Calculated properties

rubidium dihydrogen orthophosphate in #122; rev-vdW-DF2; atomic volume: 13.0 Å^3/atom [measured: RbH2PO4 (Fdd2): volume = 13.04 Å³/atom (diffraction)]
zero-dimensional perovskite tetracesium lead hexabromide in #167; PBE0; calculated bandgap energy: 5.47 eV [measured: optical gap = 3.9 eV (Pb2+ A-band transition energy)]
rock-salt ytterbium(II) sulfide; rev-vdW-DF2; calculated bandgap energy: 0.00 eV [measured: band gap = 1.3 eV]
B1 rubidium iodide; vdW-DF3-opt2; K0: 12 GPa [measured: bulk modulus = 10.6 GPa (rocksalt, 293 K)]
half-Heusler TiNiSb; r²SCAN0 (remark: in its own antiferromagnetic order); magnetic moment per atom: 0.00 μB/atom
CuSiO3·H2O in R-3; HSE06; a-axis length: 14.626 angstrom; c: 7.770 angstrom [measured: a = 14.61, c = 7.8 Å (dioptase (phenacite type))]
CsGdZnTe3 in Cmcm; PBE0 (remark: in its own antiferromagnetic order); magnetic moment per atom: 0.00 μB/atom
dipotassium telluride in #225, based on the r²SCAN-rVV10 crystal structure; QSGW; calculated bandgap energy: 4.85 eV
strontium dinitrate in #205; LAK; shear modulus of a randomly oriented polycrystal: 15.4 GPa; Young's modulus of a randomly oriented polycrystal: 40.6 GPa; orientation-averaged Poisson's ratio: 0.314; C11: 48.9 GPa; C12: 30.2 GPa; C13: 30.2 GPa [measured: shear modulus = 13.8 GPa (298 K, Hill average of single-crystal elastic constants), Young's modulus = 36 GPa (298 K, Hill average of single-crystal elastic constants), Poisson's ratio = 0.302 (298 K, Hill average of single-crystal elastic constants), C11 = 42.55 GPa (cubic, single crystal, 293 K), C12 = 29.21 GPa (cubic, single crystal, 293 K)]
CuHg(SeO3)2 in #14; PBEsol; heat of formation: -0.70 eV/atom
D-type dierbium trisulfide; r²SCANh; atomic volume: 23.0 Å^3/atom [measured: volume = 22.95 Å³/atom (diffraction)]
chromium monoboride in #63; r2SCAN; atomic volume: 8.3 Å^3/atom [measured: volume = 8.55 Å³/atom (diffraction)]